MnGaSn (I4mm), +1.5% biaxial strain in the (001) plane
functional: LDA (VWN)
electronic density of states near the Fermi level (within about 0.4 eV): 0.754 states/eV per atom
largest on-site spin moment: 3.208 Bohr magnetons

AuSn (Fm3̄m)
functional: hybrid DFT (HSE06)
atomic volume: 23 Å³ per atom
experiment: AuSn (P63/mmc): volume 22.35 Å³/atom (diffraction)

SrCuSeF (P4/nmm)
functional: WC
lowest q = 0 optical phonon frequency ν_opt (minus sign if imaginary): 59.03 cm^-1

nickel monoxide (R3̄m), -0.75% uniaxial strain along [11-20]
functional: DFT-PBEsol
atomic volume: 9 Å³ per atom
experiment: unstrained NiO (Fm-3m): volume 9.08 Å³/atom (diffraction)